Experiment gives V2C (Pbcn) a volume of 10.99 Å³/atom (diffraction). According to revPBE+D3, orthorhombic divanadium carbide [Pbcn] has a cell volume per atom of 10.4 Å³ per atom.

In the lab, SbAs (R-3m) shows a volume of 25.35 Å³/atom (diffraction). According to r2SCAN+D3, rhombohedral antimony arsenide [R3m] has a cell volume per atom of 25.7 Å³ per atom.

Experimentally, CsBiGeS4 (monoclinic) has a band gap of 2.28 eV. According to r2SCAN+rVV10, corrected for spin-orbit coupling, monoclinic CsBiGeS4 [P21/c] has a calculated band gap of 1.74 eV.

In the lab, SnTe (Fm-3m) shows a band gap of 0.18 eV. According to PBEsol, cubic tin(II) telluride has a calculated band gap of 0.00 eV.

According to rVV10, cubic LaTi2Al20 [Fd-3m] has a longitudinal sound speed of 7.21 km s⁻¹, a transverse speed of sound of 4.40 km s⁻¹ and a θ_D of 557 K.

In experiments on CaAl2 (Fd-3m), the Young's modulus is 85.5 GPa (nanoindentation) and the C11 is 97 GPa. At the PBEsol level, cubic Laves phase CaAl2 shows a shear modulus (isotropic average) of 43.5 GPa, an aggregate Young's modulus of 105 GPa, an isotropic Poisson's ratio of 0.206, an elastic stiffness constant C11 of 118 GPa, an elastic stiffness constant C12 of 30.3 GPa and an elastic stiffness constant C13 of 30.3 GPa.

In experiments on In4Te3 (Pnnm), the band gap is 0.46 eV. According to G₀W₀@r2SCAN, plus r2SCAN's shift by spin-orbit coupling, orthorhombic tetraindium tritelluride [Pnnm] (geometry: r2SCAN-rVV10) has a calculated band gap of 0.55 eV.

As measured, TlInSe2 (I4/mcm) has a smallest direct gap of 1.36 eV (TlSe type, single crystal, forbidden direct transition, extrapolated to zero pressure, optical absorption). According to LAK, tetragonal TlInSe2 [I4/mcm] (on the r2SCAN+rVV10 structure) has a calculated minimum vertical gap between the valence and conduction bands of 1.28 eV.

In experiments on USi2 (I41/amd), a = 3.922, c = 14.154 Å (diffraction). According to r2SCAN+D4, alpha-uranium disilicide has a lattice parameter a of 3.931 angstrom and a cell parameter along the c axis of 14.357 angstrom.

Experimentally, CdSe (P63mc) has a refractive index of 2.5 (300 K) and a size of the birefringence of 0.019 (wurtzite, single crystal). At the HSE06 level, wurtzite CdSe [P63mc] (on the r2SCAN+rVV10 structure) (remark: on the structure from r²SCAN+rVV10, of the electrons alone, at long wavelengths) shows a refractive index (RI) of 2.44 and a linear birefringence of 0.0189.

When HfMn2 (P63/mmc) is measured, the formation enthalpy is -61 kJ/mol (give or take 0.021, by direct synthesis calorimetry). At the rVV10 level, C14 Laves phase HfMn2 shows a formation energy from the elements of -0.29 eV atom⁻¹.

Experimentally, Zn2GeO4 (R-3) has a band gap of 4.68 eV. According to HSE06, willemite-type zinc germanate has a calculated minimum vertical gap between the valence and conduction bands of 4.05 eV.

At the B3LYP level, anti-CdCl2-type diyttrium carbide shows a calculated minimum vertical gap between the valence and conduction bands of 0.66 eV.

At the r2SCAN+D4 level, monoclinic chromium(II) fluoride [P21/c] shows a calculated band gap of 1.41 eV.

In the lab, Sb2Te3 (R-3m) shows a formation enthalpy of -56.5 kJ/mol, or -0.117 eV/atom (rhombohedral, 298 K). At the PET-MAD (a learned potential that was trained on r2SCAN), at its own relaxed structure and not DFT's level, rhombohedral antimony(III) telluride shows a formation energy from the elements of -0.16 eV atom⁻¹.

According to revPBE, GdRh2Si2 [I4/mmm] has a longitudinal sound speed of 5.60 km s⁻¹, a transverse speed of sound of 3.24 km s⁻¹ and a θ_D of 416 K.

According to PBE, monoclinic AsSeI [P21/c] has a formation energy from the elements of -0.19 eV atom⁻¹.

According to r2SCAN, cubic PrFe4P12 [Im-3] has a shear modulus (isotropic average) of 130 GPa, an aggregate Young's modulus of 308 GPa, an isotropic Poisson's ratio of 0.188, an elastic stiffness constant C11 of 347 GPa, an elastic stiffness constant C12 of 73.3 GPa and an elastic stiffness constant C13 of 73.3 GPa.

At the r2SCAN, corrected for spin-orbit coupling level, half-Heusler TiCoSn shows a formation energy from the elements of -0.28 eV atom⁻¹.

When Re2P (Pnma) is measured, the bulk modulus is 304 GPa (powder). At the vdW-DF3-opt2 level, orthorhombic Re2P [Pnma] shows an incompressibility of 308 GPa.

According to HSEsol, Li2ZnGe [F-43m] has a calculated band gap of 0.38 eV.

At the r2SCAN level, monoclinic KBaB5O9 [P21/c] shows a formation energy from the elements of -2.73 eV atom⁻¹.

At the MS2 level, hexagonal Bi3(TeO6)(BO3) [P63] shows a formation energy from the elements of -1.49 eV atom⁻¹.

According to r2SCAN+D3, monoclinic K6Yb3P5S20 [C2/c] has a magnetic moment per atom of 0.03 μ_B/atom.

Measurements on TlSe (I4/mcm) find a volume of 28.02 Å³/atom (diffraction). At the PBE level, tetragonal thallium monoselenide shows a cell volume per atom of 30.4 Å³ per atom.

At the HSE06+D3 level, perovskite ytterbium ferrite shows a m_spin(Yb) of 0.99 Bohr magnetons and a m_spin(Fe) of 3.96 Bohr magnetons.

Experiment gives Li2O (Fm-3m) a Young's modulus of 140 GPa (ceramic), a C11 of 202 GPa (300 K, inelastic neutron scattering) and a C12 of 21.5 GPa (300 K, inelastic neutron scattering). At the r2SCAN+rVV10 level, cubic lithium oxide [Fm-3m] shows a shear modulus (isotropic average) of 77.1 GPa, an aggregate Young's modulus of 179 GPa, an isotropic Poisson's ratio of 0.163, an elastic stiffness constant C11 of 221 GPa, an elastic stiffness constant C12 of 22.6 GPa and an elastic stiffness constant C13 of 22.6 GPa.

At the revPBE+D3 level, La4Cu6MnS10 [P-1] (remark: D3 may have made this false) shows a calculated minimum vertical gap between the valence and conduction bands of 1.30 eV.

According to HISS, pyrite-type osmium ditelluride (with r2SCAN cell and atomic positions) has a calculated minimum vertical gap between the valence and conduction bands of 0.70 eV.

In experiments on Mg(OH)2 (P-3m1), the C33 is 46.3 GPa (brucite, trigonal, single crystal, 300 K, Brillouin scattering) and the C44 is 21.7 GPa (brucite, trigonal, single crystal, 300 K, Brillouin scattering). According to vdW-DF3-opt2, brucite magnesium hydroxide has an elastic stiffness constant C33 of 69.3 GPa, an elastic stiffness constant C44 of 28.1 GPa and an elastic stiffness constant C66 of 58.5 GPa.

At the r2SCAN+rVV10, corrected for spin-orbit coupling level, orthorhombic cerium tritelluride [Cmcm] shows a formation energy from the elements of -1.17 eV atom⁻¹.

In experiments on BaFeSi4O10 (P4/ncc), the bulk modulus is 62 GPa (gillespite I (tetragonal), single crystal, isothermal, static compression). According to r2SCAN+rVV10, Reuss's bound, as under hydrostatic pressure, gillespite (BaFeSi4O10) has an incompressibility of 86 GPa.